| crystal | space group | system | lab value | theory | remark | result |
|---|---|---|---|---|---|---|
| wurtzite ZnO | P63mc | - | volume 11.90 Å³/atom (293 K, diffraction) | optB88-vdW | - | average volume per atom 12 Å³/atom |
| rutile (titanium dioxide) | - | (001) facet, d_slab = 14.6 Å | TiO2 (rutile, P42/mnm): electron affinity 3.9 eV (approximate) | LDA | - | electron affinity χ 4.1 eV |
| ZnAl3C3 | R3m | - | - | PET-OMat-S (machine-learned potential) | - | lowest q = 0 optical phonon frequency ν_opt (minus sign if imaginary) 114.5 cm^-1 |
| HfTiN2 | Pmmn | (001) surface, 6.2 Å film | - | r2SCAN+SOC | - | density of states within about 0.2 eV of the Fermi energy 0.453 states/eV per atom |
| Si2GeSn | P3m1 | (11-20) surface, 6.2 Å film, hydrogen-capped | - | r²SCAN | - | theoretical bandgap 2.3 eV |
| cesium bromide (CsBr) | I4/mmm | -1.5% biaxial strain in the (001) plane | - | PBE | - | lattice parameter a 5.145 Å; unit-cell parameter c 7.419 Å |
| ordered Mg0.5Zn0.5H2O2 | - | sheet | - | HSE06@PBE | - | valence band maximum below the vacuum level 5.6 eV |
| Pb5S3Te2 | R-3m | - | - | PET-MAD-S 1.6 (machine-learned potential) | - | C44 38.60 GPa; Hill-averaged Poisson ratio 0.286; isotropic aggregate V_P 3.240 km/s; polycrystalline transverse sound velocity 1.774 km/s; θ_D from the mean sound velocity 189.7 K |
| titanium disulfide (TiS2) | P-3m1 | - | formation enthalpy -407 kJ/mol (powder, thermochemical tables of Kubaschewski et al.) | MACE-MPA-0 (machine-learned potential) | doubtful: it includes the strain energy of another functional's geometry | formation enthalpy -1.2 eV atom⁻¹ |
| cubic perovskite barium zirconate | - | neutral V_{Zr} center, pure-element reservoirs, 40-atom supercell | - | MACE-MPA-0 (machine-learned potential) | - | defect formation energy 15.7 eV |
| Fe2CoNiB2 | Cm | - | - | PBE | doubtful: it includes the strain energy of another functional's geometry | mixing energy relative to Fe3NiB2 and Co3NiB2 in the Fmm2 structure 3.369 meV atom⁻¹ |
| Sn3S4Se2 | P-3m1 | As_{Se} center, 1 of 8 replaced | - | r2SCAN+rVV10 | doubtful | total spin magnetic moment of the cell 0.375 μB; largest on-site spin moment 0.083 μB |
| YTiGe | P4/nmm | (100) facet, d_slab = 10.0 Å | - | PBE | - | E_vac − E_F 3.6 eV |
| Cd4Mg2S3Se3 | P-3m1 | neutral V_{Se} center (site 2 of 2), supercell of 36 atoms | - | MS2 | doubtful: the average over energy may be far from the value at the Fermi level itself, and can even change the other way | density of states within about 0.4 eV of the Fermi energy 0.073 states/eV per atom |
| ordered TlGaTe0.5Se1.5 | Fmm2 | - | - | PBEsol | - | theoretical bandgap 0.2 eV |
| Al3PAs2 | Cc | - | - | revPBE | doubtful: it includes the strain energy of another functional's geometry | formation enthalpy -0.5 eV atom⁻¹ |
| vacancy-ordered double perovskite cesium hexachloroplumbate(IV) | Fm-3m | (111) facet, d_slab = 18.8 Å | - | PBE0@PBE | - | theoretical bandgap 3.4 eV |
| rubidium hexafluorostannate (Rb2SnF6) | P-3m1 | (11-20) facet, d_slab = 9.3 Å | - | RPBE | - | electron affinity χ 3.0 eV |
| CdHgBeTe3 | P3m1 | (11-20) surface, 4.5 Å film | - | PBE | - | valence band maximum below the vacuum level 5.4 eV |
| Bi2Sb2Se3Te3 | Cm | neutral Se vacancy (site 2 of 3), 30-atom cell, from the pure elements | - | PBE+D3 | doubtful: it includes the strain energy of another functional's geometry | defect formation energy 1.9 eV |
| CoNiSi4 | P4/mmm | (101) surface, 6.2 Å film | - | revPBE | - | E_vac − E_F 4.9 eV |
| nickel monoaluminide (NiAl) | R-3m | (11-20) facet, d_slab = 9.5 Å | - | PBEsol | - | average distance from each atom to its closest neighbor 2.438 Å; film thickness t from the outermost nuclear positions 8.266 Å; shortest interatomic distance d_min 2.335 Å |
| FeCoNi2 | Pmmm | - | - | PBE | - | net spin moment 1.4 μ_B/atom |
| ordered CdS0.5Se0.5 | P3m1 | Ag_{Cd} center (site 2 of 6), with 5.56% silver | - | PW91 | doubtful: the moment doesn't fit the electron count, so bands are partly filled on this k-mesh | total spin magnetic moment of the cell 0.556 μB; largest on-site spin moment 0.109 μB |
| Te2GeO6 | P2_1/c | (010) facet, d_slab = 13.7 Å | - | PBEsol | - | theoretical lowest direct bandgap 2.511 eV |
| hcp Al | P63/mmc | - | Al (Fm-3m): volume 16.60 Å³/atom (diffraction) | EAM (force field) | - | average volume per atom 17 Å³/atom |
| Fe2HfO4 | Fd-3m | - | - | r²SCAN | - | net spin moment 1.1 μ_B/atom |
| spinel hafnium(IV) nitride | - | - | - | r²SCAN | - | harmonic mean of the directional hole effective masses 0.650 mₑ |
| Hf2TiS6 | C2/m | - | - | r2SCAN+D3(BJ) | - | theoretical lowest direct bandgap 0.744 eV |
| beta-AlCo | - | - | density 6.1 g/cm³ | PBEsol | - | mass density 6.344 g/cm³; average distance from each atom to its closest neighbor 2.444 Å; Al–neighbour distance averaged over the 8 closest atoms 2.444 Å |
| ordered Hg0.5Zn0.5Te | R3m | (11-20) facet, d_slab = 6.7 Å | - | HSE06 | - | electron affinity χ 3.7 eV |
| ordered In0.5Ga0.5Se0.5S0.5 | - | sheet | - | PBEsol | - | electron band mass 0.20 mₑ |